First-principles data

Task: estimate the r²SCAN result for D03 Fe$_3$Ga.
Answer: m$_{spin}$(Fe) 2.70 Bohr magnetons
As measured, it has an ordered moment of 1.5 μB (for Fe, 298 K, site A).

Task: estimate the r2SCAN+rVV10 result for tetragonal nickel tantalum oxide (NiTa$_2$O$_6$) (space group P4$_2$/mnm).
Answer: m$_{spin}$(Ni) 1.65 Bohr magnetons
When NiTa2O6 (P42/mnm) is measured, the ordered moment is 1.6 μB (for Ni, 1.5 K, neutron powder diffraction).

Q: What does PBE+U give for trirutile CoSb$_2$O$_6$?
A: The average volume per atom is 11.8 A^3/atom.
In the lab, it shows a volume of 11.14 Å³/atom (diffraction).

Q: What does HSEsol give for M'-YTaO4 (space group P2/c)?
A: The a-axis length is 5.081 Å, the cell length b is 5.397 Å, the lattice constant c is 5.258 Å and the interaxial angle β is 96.59 deg.
Measurements on YTaO4 (P2/c) find a = 5.11, c = 5.292 Å (XRD, on the paper's own axes).

Task: estimate the revPBE result for MgSiO$_3$ ilmenite.
Answer: effective isotropic shear modulus μ 111 GPa, isotropic Young's modulus 277 GPa, effective isotropic Poisson ratio 0.242, single-crystal elastic constant C11 401 GPa, single-crystal elastic constant C12 133 GPa and single-crystal elastic constant C13 61.1 GPa
When MgSiO3 (R-3) is measured, the shear modulus is 130 GPa (Brillouin scattering), the Poisson's ratio is 0.24 (akimotoite), the C11 is 472 GPa (ilmenite, single crystal), the C12 is 168 GPa (ilmenite structure, 298 K) and the C13 is 70 GPa (ilmenite structure, 298 K). When MgSiO3 (phase not stated) is measured, the Young's modulus is 90 GPa (ceramic).

Task: estimate the HSE06+D3 result for orthorhombic Sr(N$_3$)$_2$ (space group Fddd).
Answer: ε(0) 6.3
In the lab, it shows a static permittivity of 8.3.

Q: What does revTPSS give for hcp Y (space group P63/mmc)?
A: The a-axis length is 3.634 Å and the lattice constant c is 5.646 Å.
In the lab, Y (P63/mmc) shows a = 3.647, c = 5.731 Å.

Q: What does BEEF-vdW give for B2 TmCd?
A: The effective isotropic shear modulus μ is 27.2 GPa, the isotropic Young's modulus is 70.7 GPa, the effective isotropic Poisson ratio is 0.300, the single-crystal elastic constant C11 is 75.6 GPa, the single-crystal elastic constant C12 is 50.7 GPa and the single-crystal elastic constant C13 is 50.7 GPa.

Q: What does r2SCANh give for hexagonal Pd2Ge (space group P-62m)?
A: The average volume per atom is 14.9 A^3/atom.

Task: estimate the BEEF-vdW result for orthorhombic BiO(IO$_3$) (space group Pca2$_1$).
Answer: a-axis length 5.787 Å, cell length b 11.345 Å and lattice constant c 5.852 Å
Experiment gives BiO(IO3) (Pca21) a = 5.658, b = 11.039, c = 5.748 Å (296 K, diffraction, on the paper's own axes).

Task: estimate the rVV10 result for AlB2-type TaB$_2$ (space group P6/mmm).
Answer: longitudinal sound speed 6.80 km s⁻¹, shear sound velocity 3.99 km s⁻¹ and Θ$_D$ 623 K
In experiments on it, the Debye temperature is 545 K.

Q: What does SCAN give for cubic SiB$_6$?
A: The average volume per atom is 10.0 A^3/atom.
Measurements on it find a volume of 10.06 Å³/atom (diffraction).

Task: estimate the HSEsol result for orthorhombic cesium zinc tin selenide (Cs$_2$ZnSn$_3$Se$_8$) (space group P2$_1$2$_1$2$_1$).
Answer: a-axis length 7.811 Å, cell length b 12.812 Å and lattice constant c 18.379 Å
Experimentally, it has a = 7.815, b = 12.653, c = 18.375 Å (293 K, diffraction, on the paper's own axes).

Q: What does vdW-DF3-opt2 give for CuSO4 (space group Pnma)?
A: The average volume per atom is 11.4 A^3/atom.
As measured, it has a volume of 11.36 Å³/atom (diffraction).

Task: estimate the BEEF-vdW result for hexagonal HoMnO$_3$ (space group P6$_3$cm).
Answer: a-axis length 6.169 Å and lattice constant c 11.526 Å
Experimentally, it has a = 6.141, c = 11.434 Å (X-ray diffraction).

Q: What does r2SCAN+rVV10 with independent particles and HSE06's gap, where absorption reaches 1 per μm give for orthorhombic Ba$_3$GeS$_5$ (space group Pnma) (on the r2SCAN+rVV10 structure) (remark: by direct transitions alone, 0.17 eV above the indirect gap)?
A: The calculated optical bandgap is 3.34 eV.
In the lab, it shows a band gap of 3.0 eV (orthorhombic, single crystal).

Task: estimate the PBE0 result for cubic nickel oxide (NiO) (space group Fm$\bar{3}$m) (remark: without LO-TO splitting).
Answer: maximum zone-center phonon frequency (no LO-TO splitting) 381 cm⁻¹
Experiment gives it a highest zone-centre phonon of 399 cm⁻¹ (at room temperature, by infrared reflectivity, on a single crystal).

Q: What does HSE give for alpha-ThC$_2$?
A: The ΔE$_f$ is -0.30 eV per atom.
In the lab, it shows a formation enthalpy of -117.2 kJ/mol (monoclinic, 298 K).

Q: What does vdW-DF-cx give for Y$_3$Al$_5$O$_{12}$ garnet?
A: The B$_0$ is 180 GPa.
Experimentally, it has a bulk modulus of 185 GPa (garnet, single crystal).

Q: What does GGA-PBE give for cubic Li-In compound LiIn (space group Fd$\bar{3}$m)?
A: The average volume per atom is 20.5 A^3/atom.
In the lab, it shows a volume of 19.53 Å³/atom (diffraction).

Q: What does revPBE give for C15 GdFe$_2$?
A: The m$_{spin}$(Gd) is 7.37 Bohr magnetons and the m$_{spin}$(Fe) is 2.29 Bohr magnetons.

Q: What does r2SCAN+D3 give for zincblende GaSb (space group F$\bar{4}$3m)?
A: The calculated lowest direct bandgap is 0.53 eV.
Experiment gives it a band gap of 0.72 eV (sphalerite, at Γ).

Task: estimate the DD-r2SCANH with spin-orbit coupling result for columbite-type CaNb$_2$O$_6$ (on the r2SCAN structure).
Answer: calculated lowest direct bandgap 6.31 eV

Q: What does HSEsol give for V$_2$GeC MAX phase?
A: The single-crystal elastic constant C33 is 363 GPa, the single-crystal elastic constant C44 is 203 GPa and the single-crystal elastic constant C66 is 94.4 GPa.

Task: estimate the B3LYP result for monoclinic Li$_2$WO$_3$(TeO$_3$) (space group P2$_1$/c).
Answer: calculated lowest direct bandgap 5.34 eV

Q: What does AM05 give for monoclinic lead oxide (Pb$_2$O$_3$) (space group P2$_1$/c)?
A: The a-axis length is 7.603 Å, the cell length b is 5.683 Å, the lattice constant c is 7.870 Å and the interaxial angle β is 112.77 deg.

Task: estimate the optB88-vdW result for tetragonal platinum sulfide (PtS) (space group P4$_2$/mmc).
Answer: average volume per atom 19.1 A^3/atom
Experimentally, it has a volume of 18.36 Å³/atom (diffraction).

Task: estimate the rev-vdW-DF2 result for hexagonal V$_2$CAs (space group P6$_3$/mmc).
Answer: net spin moment 0.00 μB per atom

Q: What does r2SCAN+D4, Reuss's bound, as under hydrostatic pressure give for A-type La$_2$O$_3$?
A: The B$_0$ is 118 GPa.
Experimentally, it has a bulk modulus of 113 GPa (powder, high-pressure equation of state).

Q: What does rev-vdW-DF2 give for rock-salt RbI (space group Fm-3m)?
A: The single-crystal elastic constant C33 is 31.0 GPa, the single-crystal elastic constant C44 is 2.7 GPa and the single-crystal elastic constant C66 is 2.7 GPa.
Experiment gives it a C44 of 2.9 GPa (rock-salt, single crystal, 300 K).

Task: estimate the HSE result for sillenite-type Bi$_{12}$TiO$_{20}$.
Answer: calculated energy gap 3.62 eV
Experiment gives it a band gap of 3.1 eV (sillenite, single crystal).

Q: What does r2SCAN0 give for Fe2VSn (space group Fm-3m)?
A: The m$_{spin}$(Fe) is 3.19 Bohr magnetons and the m$_{spin}$(V) is 2.34 Bohr magnetons.